At the DSH level, Pd_{Mg} in antifluorite dimagnesium carbide (2.5% Pd doping) shows a calculated widest DOS gap near the Fermi level EF of 0.731 eV, a calculated E_gap (HOMO-LUMO) of 0.542 eV, a net μ_spin per cell of 2 μ_B and a largest atomic spin magnetic moment of 0.517 μ_B.
According to HSE06, Au_{Ga} in NaCl-type gallium nitride (1 in every 16 substituted) has a calculated widest DOS gap near the Fermi level EF of 1.023 eV and a calculated E_gap (HOMO-LUMO) of 1.023 eV. When undoped GaN (hexagonal, P63mc) is measured, the band gap is 3.44 eV (298 K).
According to PBEsol+SOC, Cd_{Tl} in F6Tl2Zr (P-3m1, No. 164) (1 in every 6 substituted) has a calculated widest DOS gap near the Fermi level EF of 2.576 eV and a calculated E_gap (HOMO-LUMO) of 0.742 eV.
According to B1WC, a neutral Mg vacancy in MgAl2Se4 (P-42m) (28-atom cell) (remark: doubtful) has a calculated widest DOS gap near the Fermi level EF of 1.410 eV.
At the evGW@r2SCAN level, V_{Sn}⁰ (site 1 of 2) in Mg3O6Sn2Zn (Pm, No. 6) (supercell size: 24 atoms) (remark: doubtful) shows a calculated widest DOS gap near the Fermi level EF of 2.204 eV.
At the HSE06 level, Bi substituting for Zr in SnZrS3 (Pnma) (1 in 8) shows a calculated widest DOS gap near the Fermi level EF of 1.278 eV and a calculated E_gap (HOMO-LUMO) of 0.000 eV. In the lab, undoped SnZrS3 (Pnma) shows a band gap of 1.16 eV (powder, optical measurement).
At the PBEsol0 level, Co3MgMnO8 (C2, No. 5) (remark: doubtful) shows a calculated widest DOS gap near the Fermi level EF of 2.873 eV.
At the HISS level, Sr_{Ba} in Ba4LiO12Sb3 (Im-3m, No. 229) (1 in every 8 substituted) shows a calculated widest DOS gap near the Fermi level EF of 4.485 eV and a calculated E_gap (HOMO-LUMO) of 4.485 eV.
At the DSH level, hexagonal lanthanum oxide (P-3m1, No. 164) shows a calculated widest DOS gap near the Fermi level EF of 6.457 eV and a calculated E_gap (HOMO-LUMO) of 6.457 eV. Experimentally, it has a band gap of 6.0 eV.
According to HSE06, Br_{Te} in GeLi2MgTe4 (I-4, No. 82) (1 in every 16 substituted) has a calculated widest DOS gap near the Fermi level EF of 0.914 eV, a calculated E_gap (HOMO-LUMO) of 0.914 eV, a net μ_spin per cell of 1 μ_B and a largest atomic spin magnetic moment of 0.261 μ_B.
According to GW (G0W0 from PBEsol), RbGeO6I (P312) has a calculated widest DOS gap near the Fermi level EF of 5.308 eV and a calculated E_gap (HOMO-LUMO) of 5.308 eV.
At the evGW0@r2SCAN level, Sb_{Nb} in ilmenite lithium niobate (1 in every 8 substituted) shows a calculated widest DOS gap near the Fermi level EF of 5.840 eV and a calculated E_gap (HOMO-LUMO) of 5.840 eV. In the lab, undoped LiNbO3 (R3c) shows a band gap of 4.0 eV (approximate value).
According to HSE06, a neutral H vacancy in K2NaRhH6 (P-3m1) (30-atom cell) has a calculated widest DOS gap near the Fermi level EF of 1.864 eV, a calculated E_gap (HOMO-LUMO) of 1.519 eV, a net μ_spin per cell of 1 μ_B and a largest atomic spin magnetic moment of 0.343 μ_B.
At the HSE06 level, Ge_{P} (site 4 of 6) in In7P6Sb (P1, No. 1) (1 in every 12 substituted) shows a calculated widest DOS gap near the Fermi level EF of 0.597 eV and a calculated E_gap (HOMO-LUMO) of 0.000 eV.
According to HSE06, delafossite silver aluminate (R-3m, No. 166) has a calculated widest DOS gap near the Fermi level EF of 2.832 eV and a calculated E_gap (HOMO-LUMO) of 2.832 eV. Experiment gives it an optical gap of 3.6 eV (powder, diffuse reflectance).
At the HSE06 level, Cd_{Hg} in Ag2HgSSe3Sn (Cm, No. 8) (1 in every 4 substituted) shows a calculated widest DOS gap near the Fermi level EF of 0.589 eV and a calculated E_gap (HOMO-LUMO) of 0.589 eV.
At the r2SCAN+D3(BJ) level, Se_{Sb} in CsSbSn (P3m1, No. 156) (1 in every 9 substituted) (remark: doubtful) shows a calculated widest DOS gap near the Fermi level EF of 0.275 eV.
At the HSE06 level, stannite Cu2GeHgS4 shows a calculated widest DOS gap near the Fermi level EF of 1.121 eV and a calculated E_gap (HOMO-LUMO) of 1.121 eV. In experiments on Cu2GeHgS4 (high-temperature orthorhombic, Pmn21), the band gap is 1.6 eV.
At the revTPSS level, Ga5AlN5As (P3) shows a calculated widest DOS gap near the Fermi level EF of 1.208 eV and a calculated E_gap (HOMO-LUMO) of 1.208 eV.
At the HSE06 level, Ba3NiO4 (R-3c, No. 167) shows a calculated widest DOS gap near the Fermi level EF of 3.474 eV, a calculated E_gap (HOMO-LUMO) of 3.474 eV and a largest atomic spin magnetic moment of 1.485 μ_B.
According to HSE06, Sb_{S} (site 6 of 6) in Cd4Hg3S6Se (P1, No. 1) (1 in every 12 substituted) (remark: doubtful: the moment doesn't fit the electron count, so bands are partly filled on this k-mesh) has a calculated widest DOS gap near the Fermi level EF of 0.331 eV, a calculated E_gap (HOMO-LUMO) of 0.000 eV, a net μ_spin per cell of 0.500 μ_B and a largest atomic spin magnetic moment of 0.167 μ_B.
According to r2SCAN+D3(BJ)-ATM, stannite Cu2HgSiTe4 (I-42m) has a calculated widest DOS gap near the Fermi level EF of 0.306 eV and a calculated E_gap (HOMO-LUMO) of 0.306 eV.
At the HSE06 level, Ga_{Al}⁰ (site 1 of 4) in Al4As6Ga3Sb (Imm2, No. 44) (supercell size: 28 atoms) shows a calculated widest DOS gap near the Fermi level EF of 1.504 eV and a calculated E_gap (HOMO-LUMO) of 1.504 eV.
At the M06-SX level, Be3SeTe5Zn3 (P3m1, No. 156) shows a calculated widest DOS gap near the Fermi level EF of 2.069 eV and a calculated E_gap (HOMO-LUMO) of 2.069 eV.
According to DD-RSH-CAM, Cl_{N}⁰ in Cl2MnN2 (C2/m, No. 12) (supercell size: 35 atoms) (remark: not the ground state) has a calculated widest DOS gap near the Fermi level EF of 7.354 eV, a calculated E_gap (HOMO-LUMO) of 7.354 eV, a net μ_spin per cell of 37 μ_B and a largest atomic spin magnetic moment of 4.714 μ_B.
According to DD-RSH-CAM, V_{Al}⁰ (site 1 of 2) in Al2NbO8Ta (Cm, No. 8) (supercell size: 36 atoms) (remark: doubtful) has a calculated widest DOS gap near the Fermi level EF of 4.371 eV.
At the HSE06 level, V_{Se}⁰ (site 2 of 2) in Ge7S2Se2Te3 (Cm, No. 8) (supercell size: 56 atoms) shows a calculated widest DOS gap near the Fermi level EF of 0.221 eV and a calculated E_gap (HOMO-LUMO) of 0.138 eV.
At the TASK level, Pb_{Al} (site 6 of 6) in Al6AsN2P3 (Cm, No. 8) (1 in every 18 substituted) (remark: doubtful) shows a calculated widest DOS gap near the Fermi level EF of 0.715 eV.
At the GGA-PBEsol level, B_{Si} in CuInSe4Si (I-4, No. 82) (1 in every 5 substituted) shows a calculated widest DOS gap near the Fermi level EF of 1.079 eV and a calculated E_gap (HOMO-LUMO) of 0.000 eV.
According to HSE06, Al2InN6Sc3 (Pmmm, No. 47) has a calculated widest DOS gap near the Fermi level EF of 1.914 eV and a calculated E_gap (HOMO-LUMO) of 1.914 eV.
According to HSE06, N_{O} (site 2 of 2) in SnO (tin monoxide) (P212121, No. 19) (1 in every 16 substituted) has a calculated widest DOS gap near the Fermi level EF of 0.234 eV and a calculated E_gap (HOMO-LUMO) of 0.000 eV. Experiment gives undoped SnO (P4/nmm) a band gap of 0.7 eV (indirect, approximate).
According to DD-PBE0, P_{O} (site 4 of 4) in CuK6O8Si2 (P-1, No. 2) (1 in every 16 substituted) has a calculated widest DOS gap near the Fermi level EF of 3.293 eV, a calculated E_gap (HOMO-LUMO) of 3.293 eV, a net μ_spin per cell of 3 μ_B and a largest atomic spin magnetic moment of 0.746 μ_B.